| Formula | Symmetry | Functional | Remark | Result | experimental value |
|---|---|---|---|---|---|
| MgFeTi(PO4)3 | R3c | hybrid DFT (HSE06) | - | calculated least direct gap 4.13 eV | - |
| Cs2Pb2UTe6 | C2/m | hybrid DFT (HSE06) | - | calculated least direct gap 1.44 eV; calculated band gap with spin-orbit coupling 1.05 eV; calculated least direct gap with spin-orbit coupling 1.13 eV | - |
| Na4PaF10 | P4/m | hybrid DFT (HSE06) | - | calculated least direct gap 3.90 eV; calculated band gap with spin-orbit coupling 3.89 eV | - |
| Ba2AuBi | Fm-3m | hybrid DFT (HSE06) | - | calculated least direct gap 1.15 eV; calculated band gap with spin-orbit coupling 0.56 eV; calculated least direct gap with spin-orbit coupling 0.86 eV | - |
| CsPbBrCl2 | P4/mbm | hybrid DFT (HSE06) | - | calculated least direct gap 2.61 eV; calculated band gap with spin-orbit coupling 1.71 eV; calculated least direct gap with spin-orbit coupling 1.71 eV | CsPbBrCl2 (alloy, Pnma): band gap 2.88 eV |
| K2U2ZrS6 | C2/m | hybrid DFT (HSE06) | - | calculated least direct gap 0.34 eV | - |
| C12H22CdN4O14 | P-1 | hybrid DFT (HSE06) | - | calculated least direct gap 4.37 eV; calculated band gap with spin-orbit coupling 4.36 eV | - |
| InSeCl | P2_1/c | hybrid DFT (HSE06) | - | calculated least direct gap 2.90 eV; calculated band gap with spin-orbit coupling 2.85 eV | - |
| TlCaBiI6 | P312 | hybrid DFT (HSE06) | - | calculated least direct gap 3.14 eV; calculated band gap with spin-orbit coupling 1.83 eV; calculated least direct gap with spin-orbit coupling 2.08 eV | - |
| SrSmAlO4 | I4mm | DFT (r2SCAN) | 4f levels left out | calculated least direct gap 4.21 eV | - |
| LiBiCuO3 | P-1 | hybrid DFT (HSE06) | - | calculated least direct gap 3.46 eV; calculated band gap with spin-orbit coupling 2.86 eV | - |
| Ba2HfTe4 | P2_1/m | hybrid DFT (HSE06) | - | calculated least direct gap 2.09 eV; calculated band gap with spin-orbit coupling 2.01 eV; calculated least direct gap with spin-orbit coupling 2.01 eV | - |
| Cs2ClF | R-3m | hybrid DFT (HSE06) | - | calculated least direct gap 6.47 eV; calculated band gap with spin-orbit coupling 6.42 eV | - |
| LaHgO2Cl | P2_1/m | hybrid DFT (HSE06) | - | calculated least direct gap 4.53 eV; calculated band gap with spin-orbit coupling 4.26 eV; calculated least direct gap with spin-orbit coupling 4.53 eV | - |
| Cs3Bi2Cl9 | P-3m1 | r2SCAN+rVV10 | - | calculated least direct gap 3.38 eV; calculated band gap with spin-orbit coupling 2.31 eV | Cs3Bi2Cl9 (Pnma): smallest direct gap 4.42 eV (295 K, continuum onset), optical gap 3.02 eV (UV-vis absorption) |
| MgTi2O4 | P1 | hybrid DFT (HSE06) | - | calculated least direct gap 2.27 eV | - |
| RbGeH | P2_1/m | hybrid DFT (HSE06) | - | calculated least direct gap 1.14 eV; calculated band gap with spin-orbit coupling 1.04 eV | - |
| CaCu3Ti4O12 | Im-3 | hybrid DFT (HSE06) | - | calculated least direct gap 3.33 eV | smallest direct gap 2.2 eV (powder, optical absorption at room temperature) |
| (NO2)TaF6 | Cmmm | hybrid DFT (HSE06) | - | calculated least direct gap 6.12 eV; calculated band gap with spin-orbit coupling 6.06 eV; calculated least direct gap with spin-orbit coupling 6.12 eV | - |
| C14H9BrOS | P2_1 | hybrid DFT (HSE06) | - | calculated least direct gap 4.18 eV; calculated band gap with spin-orbit coupling 4.08 eV | - |
| C16H13NO3S2 | P2_1 | r2SCAN+rVV10 | - | calculated least direct gap 2.69 eV | - |
| NaCeS2 | R-3m | hybrid DFT (HSE06) | - | calculated least direct gap 2.93 eV | - |
| K6PdAs2 | R-3m | hybrid DFT (HSE06) | - | calculated least direct gap 0.51 eV; calculated band gap with spin-orbit coupling 0.43 eV; calculated least direct gap with spin-orbit coupling 0.43 eV | - |
| YMnF7 | P2_1/c | r2SCAN+U | - | calculated least direct gap 3.59 eV | - |